Formula	Space group	Theory	Volume per atom [Å3/atom]	experiment
MgF$_{2}$	No. 62	r2SCAN+U	12	MgF2 (P42/mnm): volume = 10.73 Å³/atom (diffraction)
Zn$_{4}$In$_{15}$GaO$_{4}$N$_{16}$	No. 1	r2SCAN+rVV10	14	-